| formula | symmetry | system | theory | volume [Å³/atom] | experimental value |
|---|---|---|---|---|---|
| RbCdP | P63/mmc | - | PBEsol | 29.3 | - |
| CsKPdCl4 | Pmmm | - | SevenNet-l3i5 (machine-learned potential) | 35.3 | - |
| rhombohedral Tl₃VSe₃S | R3m | - | vdW-DF2 | 33.0 | - |
| CaHgAsCl | R-3m | - | r²SCAN+D4 | 24.9 | - |
| hexagonal Nb₂Al | P6₃/mmc | - | SevenNet-l3i5 (machine-learned potential) | 17.4 | - |
| orthorhombic InGa₃As₄ | Pmm2 | -1% (010) biaxial strain | HISS | 23.4 | - |
| Cd5S4Se | R3m | at 8 GPa | r2SCAN | 23.4 | - |
| Ti3Cu | I4/mmm | - | rev-vdW-DF2 | 15.3 | Ti3Cu (P4/mmm): volume = 15.53 Å³/atom (diffraction) |
| tetragonal ZrIr₂Ni | P4/mmm | - | HSE12s | 14.5 | - |
| orthorhombic ZrTi₃N₂ | Imma | at p = 2 GPa | r²SCAN+D3(BJ) | 13.0 | - |
| VSn | I4/mmm | - | PBEsol | 18.6 | - |
| SnSiGe2 | C2/m | - | r²SCAN+rVV10 | 24.6 | - |